PBE gives ordered Si₀.₈₇₅Ge₀.₁₂₅ (P4̄3m, no. 215) (on the lattice of SnSi7) a GH of 57.27 GPa, an isotropic Young's modulus in the Voigt–Reuss–Hill (VRH) scheme of 132.4 GPa, an elastic stiffness c11 of 124.9 GPa, an elastic stiffness c12 of 33.85 GPa and an elastic stiffness c44 of 66.76 GPa.

GFN1-xTB (tight binding) predicts that HfSi₃C₄ (P3m1, no. 156) has a GH of 42.22 GPa, an isotropic Young's modulus in the Voigt–Reuss–Hill (VRH) scheme of 116.6 GPa, an elastic stiffness c11 of 310.8 GPa, an elastic stiffness c12 of 101.3 GPa and an elastic stiffness c13 of 80.34 GPa.

MACE-MPA-0 (machine-learned potential) gives Zr₂NbCN₂ (Cm, no. 8) (Cm order with 67% unlike pairs) a GH of 90.05 GPa, an isotropic Young's modulus in the Voigt–Reuss–Hill (VRH) scheme of 239.4 GPa, an ω_max(Γ) of the simulation cell of 602.3 cm-1 and an energy relative to the ordered Pm structure of 6.706 meV atom⁻¹.

PBE gives diamond cubic Si a GH of 63.62 GPa, an isotropic Young's modulus in the Voigt–Reuss–Hill (VRH) scheme of 154.3 GPa, an elastic stiffness c11 of 154.8 GPa, an elastic stiffness c12 of 56.74 GPa and an elastic stiffness c44 of 75.75 GPa. In the lab, Si (Fd-3m) shows a shear modulus of 64 GPa (300 K), a Young's modulus of 160 GPa (roughly), a C11 of 165.78 GPa (single crystal, 298 K), a C12 of 63.9 GPa (diamond cubic, single crystal, 300 K, picosecond acoustics phonon imaging) and a C44 of 79.62 GPa (single crystal, 300 K).

PET-OMAD-S+D3(BJ) (machine-learned potential) predicts that CuAlSi₂N₄ (I4̄, no. 82) has a GH of 113.4 GPa, an isotropic Young's modulus in the Voigt–Reuss–Hill (VRH) scheme of 293.0 GPa, an elastic stiffness c11 of 330.2 GPa, an elastic stiffness c12 of 193.5 GPa, an elastic stiffness c13 of 182.6 GPa and an elastic stiffness c33 of 334.8 GPa.

PET-MAD-S 1.6+D3(BJ) (machine-learned potential) gives In4Te2SeS (P3m1) a GH of 14.13 GPa, an isotropic Young's modulus in the Voigt–Reuss–Hill (VRH) scheme of 36.14 GPa, an elastic stiffness c11 of 61.93 GPa, an elastic stiffness c12 of 21.29 GPa, an elastic stiffness c13 of 12.69 GPa and an elastic stiffness c33 of 38.05 GPa.

MACE-MPA-0 (machine-learned potential) predicts that HfSnSiGeO₈ (I4̄m2, no. 119) has a GH of 75.66 GPa, an isotropic Young's modulus in the Voigt–Reuss–Hill (VRH) scheme of 201.3 GPa, an elastic stiffness c11 of 349.1 GPa, an elastic stiffness c12 of 75.04 GPa, an elastic stiffness c13 of 137.4 GPa and an elastic stiffness c33 of 402.6 GPa.

PET-MAD-S 1.6 (machine-learned potential) gives ordered Ge₀.₉Si₀.₁ (R3m, no. 160) a GH of 37.74 GPa, an isotropic Young's modulus in the Voigt–Reuss–Hill (VRH) scheme of 94.66 GPa, an elastic stiffness c11 of 119.6 GPa, an elastic stiffness c12 of 39.29 GPa, an elastic stiffness c13 of 33.40 GPa and an elastic stiffness c33 of 125.7 GPa.